{"formula": "AgCuN", "sg": "P6_3/mmc", "case": "started as P63mc", "xc": "DFT (PBEsol)", "density [g/cm³]": 8.229, "mean distance to the nearest neighbour [Å]": 2.175, "lattice constant a [Å]": 3.246, "lattice constant c [Å]": 8.201, "shortest distance from Ag to another atom [Å]": 2.778}
{"formula": "K2Pb2CS", "sg": "P3m1", "xc": "DFT (PBE)", "density [g/cm³]": 5.077, "mean distance to the nearest neighbour [Å]": 2.769, "lattice constant a [Å]": 3.983, "lattice constant c [Å]": 12.77, "mean distance from the Pb site to its 3 nearest neighbours [Å]": 2.622}
{"formula": "TiNbGe4", "sg": "Amm2", "xc": "DFT (PBE)", "density [g/cm³]": 7.171, "mean distance to the nearest neighbour [Å]": 2.652, "lattice constant a [Å]": 3.748, "lattice constant b [Å]": 3.708, "lattice constant c [Å]": 14.37, "mean distance from the Ge site to its first shell of neighbours [Å]": 2.717}
{"formula": "WNb", "sg": "Pm-3m", "xc": "DFT (PBEsol)", "density [g/cm³]": 13.98, "mean distance to the nearest neighbour [Å]": 2.774, "lattice constant a [Å]": 3.203, "mean distance from the Nb site to its 8 nearest neighbours [Å]": 2.774}
{"formula": "mercury chromium sulfide", "sg": "Fd-3m", "case": "-1% uniaxial strain along [110]", "xc": "DFT (PBEsol)", "density [g/cm³]": 5.487, "mean distance to the nearest neighbour [Å]": 2.396, "shortest distance from S to its first shell of neighbours [Å]": 2.378, "longest distance from S to its first shell of neighbours [Å]": 2.494, "mean transverse strain [%]": 0.338, "observed": "unstrained HgCr2S4 (spinel, Fd-3m): density = 5.32 g/cm³"}
{"formula": "Mn3NiP", "sg": "P4/mmm", "xc": "DFT (PBEsol)", "remark": "not the ground state", "density [g/cm³]": 5.903, "mean distance to the nearest neighbour [Å]": 2.243, "lattice constant a [Å]": 4.170, "lattice constant c [Å]": 4.117, "mean distance from the P site to its 6 nearest neighbours [Å]": 2.076}
{"formula": "SnSrHf2O6", "sg": "Amm2", "xc": "DFT-LDA", "density [g/cm³]": 8.062, "mean distance to the nearest neighbour [Å]": 2.083, "lattice constant a [Å]": 8.104, "lattice constant b [Å]": 5.743, "lattice constant c [Å]": 5.836, "mean distance from the Sn site to its 12 nearest neighbours [Å]": 2.906}
{"formula": "PdPtF6", "sg": "R-3", "xc": "DFT (PBEsol)", "density [g/cm³]": 6.513, "mean distance to the nearest neighbour [Å]": 1.985, "lattice constant a [Å]": 5.043, "lattice constant c [Å]": 14.43, "mean distance from the Pd site to its 6 nearest neighbours [Å]": 2.109, "observed": "a = 5.038, c = 14.316 Å (single crystal, X-ray diffraction)"}
{"formula": "TiWN2", "sg": "P4/mmm", "xc": "DFT (PBE)", "density [g/cm³]": 10.88, "mean distance to the nearest neighbour [Å]": 2.147, "lattice constant a [Å]": 3.039, "lattice constant c [Å]": 4.293, "mean distance from the W site to its 6 nearest neighbours [Å]": 2.148}
{"formula": "tetragonal perovskite BTO", "xc": "r2SCAN meta-GGA", "density [g/cm³]": 5.967, "mean distance to the nearest neighbour [Å]": 2.085, "lattice constant a [Å]": 3.972, "lattice constant c [Å]": 4.113, "shortest distance from Ti to another atom [Å]": 1.821, "observed": "density = 6.02 g/cm³ (tetragonal, calculated from crystal structure), a = 3.996, c = 4.029 Å (powder XRD)"}
{"formula": "Bi3AsSe3", "sg": "R3m", "xc": "r2SCAN meta-GGA", "density [g/cm³]": 6.567, "mean distance to the nearest neighbour [Å]": 2.508, "lattice constant a [Å]": 10.95, "lattice constant c [Å]": 6.857, "mean distance from the Bi site to its 14 nearest neighbours [Å]": 3.905}
{"formula": "In", "sg": "Im-3m", "case": "started as I4/mmm", "xc": "DFT (PBE)", "density [g/cm³]": 6.938, "mean distance to the nearest neighbour [Å]": 3.293, "lattice constant a [Å]": 3.802, "shortest distance from In to another atom [Å]": 3.293, "observed": "In (phase not stated): density = 7.28 g/cm³ (4.2 K)"}
{"formula": "AuAgCd2", "sg": "Fm-3m", "xc": "DFT (PBEsol)", "remark": "doubtful", "density [g/cm³]": 12.08}
{"formula": "TaNbC2", "sg": "P-6m2", "xc": "DFT (PBEsol)", "density [g/cm³]": 9.600, "mean distance to the nearest neighbour [Å]": 2.125, "lattice constant a [Å]": 3.680, "lattice constant c [Å]": 4.394, "mean distance from the C site to its 4 nearest neighbours [Å]": 2.143}
{"formula": "SnWS2Se2", "sg": "Cm", "xc": "rVV10", "density [g/cm³]": 6.024, "mean distance to the nearest neighbour [Å]": 2.503, "lattice constant a [Å]": 13.28, "lattice constant b [Å]": 3.608, "lattice constant c [Å]": 6.912, "β of the conventional cell [°]": 119.2}
{"formula": "PbAl2SnO6", "sg": "P4/mmm", "xc": "DFT (PBE)", "density [g/cm³]": 7.342, "mean distance to the nearest neighbour [Å]": 2.021, "lattice constant a [Å]": 3.796, "lattice constant c [Å]": 7.470, "mean distance from the Al site to its 6 nearest neighbours [Å]": 1.892}
{"formula": "Al2SeS", "sg": "R3m", "xc": "PBE+D3(BJ)", "density [g/cm³]": 2.990, "mean distance to the nearest neighbour [Å]": 2.382, "lattice constant a [Å]": 3.637, "mean distance from the Al site to its 4 nearest neighbours [Å]": 2.428}
{"formula": "Ge5S2Te3", "sg": "I4/mmm", "xc": "DFT (PBEsol)", "density [g/cm³]": 5.772, "mean distance to the nearest neighbour [Å]": 2.716, "lattice constant a [Å]": 4.056, "lattice constant c [Å]": 28.33, "mean distance from the Ge site to its 6 nearest neighbours [Å]": 2.858}
{"formula": "RuCoB2", "sg": "P2_1/m", "xc": "DFT (PBEsol)", "density [g/cm³]": 8.790, "mean distance to the nearest neighbour [Å]": 2.065, "lattice constant a [Å]": 4.066, "lattice constant b [Å]": 3.321, "lattice constant c [Å]": 5.431, "β of the conventional cell [°]": 110.6}
{"formula": "Au3In", "sg": "Cmmm", "xc": "DFT (PBEsol)", "density [g/cm³]": 15.87, "mean distance to the nearest neighbour [Å]": 2.820, "lattice constant a [Å]": 2.973, "lattice constant b [Å]": 5.130, "lattice constant c [Å]": 9.684, "shortest distance from Au to another atom [Å]": 2.798}
{"formula": "magnesium oxide", "xc": "DFT (PBE)", "density [g/cm³]": 3.478, "mean distance to the nearest neighbour [Å]": 2.127, "lattice constant a [Å]": 4.254, "mean distance from the O site to its 6 nearest neighbours [Å]": 2.127, "observed": "density = 3.6 g/cm³ (periclase, specific gravity), a = 4.211 Å (periclase, powder, from sulfate calcined at 1200-1500 C, 30 nm crystallites)"}
{"formula": "HfTaV2Si4", "sg": "Pmmm", "xc": "DFT (PBEsol)", "density [g/cm³]": 8.217, "mean distance to the nearest neighbour [Å]": 2.531, "lattice constant a [Å]": 3.458, "lattice constant b [Å]": 4.452, "lattice constant c [Å]": 7.531, "mean distance from the V site to its 12 nearest neighbours [Å]": 2.762}
{"formula": "PbSiC2", "sg": "R3m", "xc": "DFT (PBEsol)", "density [g/cm³]": 7.710, "mean distance to the nearest neighbour [Å]": 1.970, "lattice constant a [Å]": 3.388, "lattice constant c [Å]": 16.86, "mean distance from the Pb site to its 4 nearest neighbours [Å]": 2.203}
{"formula": "TaNbP2", "sg": "P-6", "xc": "DFT (PBEsol)", "density [g/cm³]": 7.946, "mean distance to the nearest neighbour [Å]": 2.418, "lattice constant a [Å]": 6.143, "lattice constant c [Å]": 6.442, "mean distance from the P site to its 5 nearest neighbours [Å]": 2.471}
{"formula": "MoSeTe", "sg": "P3m1", "case": "P3m1 order with 7% unlike pairs", "xc": "rev-vdW-DF2", "density [g/cm³]": 7.291, "mean distance to the nearest neighbour [Å]": 2.627, "lattice constant a [Å]": 3.423, "lattice constant c [Å]": 27.16}
{"formula": "dimanganese phosphide", "sg": "P-62m", "xc": "DFT (PBEsol)", "density [g/cm³]": 7.002, "mean distance to the nearest neighbour [Å]": 2.293, "lattice constant a [Å]": 6.001, "lattice constant c [Å]": 3.213, "mean distance from the Mn site to its first shell of neighbours [Å]": 2.464, "observed": "density = 6.32 g/cm³ (Fe2P type), a = 6.081, c = 3.46 Å (Fe2P type, Mn-rich limit)"}
{"formula": "Pt3S4Se2", "sg": "P-3m1", "xc": "rVV10", "density [g/cm³]": 8.009, "mean distance to the nearest neighbour [Å]": 2.472, "lattice constant a [Å]": 3.685, "lattice constant c [Å]": 15.36, "mean distance from the Pt site to its 6 nearest neighbours [Å]": 2.480}
{"formula": "Pb2TiSnO6", "sg": "Pmm2", "xc": "DFT (PBE)", "density [g/cm³]": 8.140, "mean distance to the nearest neighbour [Å]": 2.065, "lattice constant a [Å]": 4.034, "lattice constant b [Å]": 8.002, "lattice constant c [Å]": 4.278, "mean distance from the Pb site to its 12 nearest neighbours [Å]": 2.934}
{"formula": "Ti2NiSn", "sg": "Ama2", "xc": "DFT (PBE)", "density [g/cm³]": 6.825, "mean distance to the nearest neighbour [Å]": 2.605, "lattice constant a [Å]": 4.551, "lattice constant b [Å]": 9.954, "lattice constant c [Å]": 5.868, "mean distance from the Ti site to its 12 nearest neighbours [Å]": 2.883}
{"formula": "Ti2S2SeTe", "sg": "P3m1", "xc": "rev-vdW-DF2", "density [g/cm³]": 4.649, "mean distance to the nearest neighbour [Å]": 2.515, "lattice constant a [Å]": 3.450, "lattice constant c [Å]": 12.70, "mean distance from the Ti site to its 6 nearest neighbours [Å]": 2.565}
{"formula": "Sc2TaNbO8", "sg": "C2", "xc": "r2SCAN meta-GGA", "density [g/cm³]": 5.775, "mean distance to the nearest neighbour [Å]": 1.948, "lattice constant a [Å]": 9.610, "lattice constant b [Å]": 11.44, "lattice constant c [Å]": 6.979, "β of the conventional cell [°]": 132.5}
{"formula": "Sr2CuBiO6", "sg": "Fm-3m", "xc": "DFT (PBEsol)", "density [g/cm³]": 6.956, "mean distance to the nearest neighbour [Å]": 2.129, "lattice constant a [Å]": 8.038, "mean distance from the Bi site to its 6 nearest neighbours [Å]": 2.087}